Simulation summary

crystal & space group & experiment & theory & volume per atom [Å³/atom] \\
\hline
Sr6As2PAt3 & C2/m & - & r2SCAN & 37.0 \\
Y2Ag2Mg2Ga & Cm & - & HSE06 & 22.2 \\
CuSnSb & F-43m & - & PBEsol & 22.4 \\
PtBr$_3$ & C2/c & PtBr3 (R-3): volume = 27.06 Å³/atom (diffraction) & PBEsol & 26.6 \\
Ru$_4$FeGa$_5$ & P4/mmm & - & PET-OMat-S (machine-learned potential) & 13.7 \\
InGa3Se4Te4 & P1 & - & r2SCAN & 29.0 \\
Hf$_6$CN & P312 & - & LDA & 16.8 \\
ordered Sn$_{0.25}$Si$_{0.75}$Se$_2$ & C2 & - & HSE06 & 28.4 \\
In$_3$Ga$_2$AlN$_3$As$_3$ & Cm & - & PET-OMAD-S (machine-learned potential) & 18.6 \\
ZnSe & R$\bar{3}$m & ZnSe (F-43m): volume = 22.76 Å³/atom (diffraction) & PET-MAD-S 1.6+D3(BJ) (machine-learned potential) & 22.3 \\
ordered PbS$_{0.25}$Te$_{0.25}$Se$_{0.5}$ & P4/mmm & - & PBEsol & 29.1 \\
KVSe$_2$ & P6$_3$/mmc & - & r2SCAN & 21.5 \\
ordered Hf$_{0.5}$Ti$_{0.5}$ZrO & Pm & - & HISS+SOC & 14.7 \\
MgSc2Ni & P4/mmm & - & PET-OMat-S (machine-learned potential) & 19.8 \\
AgCd2AlO4 & I-42m & - & MACE-MPA-0 (machine-learned potential) & 15.0 \\
TiAlCl$_6$ & R$\bar{3}$ & - & MACE-MPA-0 (machine-learned potential) & 22.6 \\
AgSnBi & R-3m & - & PBEsol & 28.0 \\
InGa$_5$Se$_5$S & Cm & - & r²SCAN+D3(BJ)-ATM & 25.0 \\
Sn$_3$Cu$_2$Ag & R$\bar{3}$c & - & r2SCAN & 20.2 \\
LiCu$_2$TaSe$_4$ & P$\bar{4}$2m & - & SevenNet-0 (machine-learned potential) & 25.7 \\
Cd$_2$SPo & I$\bar{4}$2d & - & r²SCAN+rVV10 & 30.8 \\
MnFe$_2$Ni & P3m1 & - & MEAM (force field) & 11.7 \\
WNi$_3$ & P6$_3$/mmc & - & MEAM (force field) & 11.8 \\
YScAs & P4/nmm & - & PET-OMAD-S (machine-learned potential) & 21.5 \\
Li$_2$H$_8$AsPC$_2$O$_6$ & P2$_1$ & - & rVV10 & 10.3 \\
A15 Nb3Al & Pm-3n & - & PBEsol & 17.0 \\
Ti5Au2Al & I4/mmm & - & EAM (force field) & 17.9 \\
AgTaO$_3$ & Pm$\bar{3}$m & AgTaO3 (R3c): volume = 12.10 Å³/atom (diffraction) & PBEsol & 12.3 \\
CaPtP & P2$_1$3 & - & PBEsol & 19.7 \\
Ta4Re2MoIr & Pmmm & - & PET-OMAD-S (machine-learned potential) & 16.0 \\
Cu$_5$P$_2$ & Ibam & - & PET-OMAD-S (machine-learned potential) & 12.1 \\
HgAl$_2$Te$_2$Se$_2$ & P1 & - & HSE06 & 29.6 \\